DFT results

At the vdW-DF-cx level, trigonal SrLaAg2Ga2 (P-3m1, no. 164) shows a volume per atom of 24.4 Å3/atom.
At the SevenNet-0 (machine-learned potential) level, monoclinic ordered PbCdSe0.5Te1.5 (Pm, no. 6) shows a volume per atom of 35.5 Å3/atom.
At the HSE06+D3(BJ) level, orthorhombic Ti3TeSe (Cmcm, no. 63) shows a volume per atom of 18.5 Å3/atom.
As measured, unstrained CdS (F-43m) has a volume of 24.81 Å³/atom (diffraction). According to PET-OMAD-S (machine-learned potential), hawleyite (cadmium(II) sulfide) (-2% [110] uniaxial strain) has a volume per atom of 24.6 Å3/atom.
According to r²SCAN, Ga7As4Sb3 (R3m) (at 8 GPa) has a volume per atom of 22.9 Å3/atom.
At the MACE-MPA-0 (machine-learned potential) level, trigonal CdGeTeO6 (P312, no. 149) shows a volume per atom of 12.5 Å3/atom.
At the PET-OMAD-S (machine-learned potential) level, Al5As4Sb (Imm2) shows a volume per atom of 24.0 Å3/atom.
At the r²SCAN level, hexagonal LiVTe2 (P63/mmc, no. 194) ((0001) plane strained biaxially by +2%) shows a volume per atom of 22.3 Å3/atom.
According to GGA-PBEsol, Y3AgAu2Cu3In3 (Imm2) has a volume per atom of 19.1 Å3/atom.
In experiments on unstrained MnCo2Sn (Fm-3m), the volume is 13.57 Å³/atom (diffraction). According to PET-OMat-S (machine-learned potential), cubic MnCo2Sn (Fm-3m, no. 225) ((001) plane strained biaxially by +3%) has a volume per atom of 13.8 Å3/atom.
At the GGA-PBEsol level, Al5N2P3 (R3m) shows a volume per atom of 16.1 Å3/atom.
At the r2SCAN+SOC level, tetragonal HfTiTaSn (P4mm, no. 99) shows a volume per atom of 19.4 Å3/atom.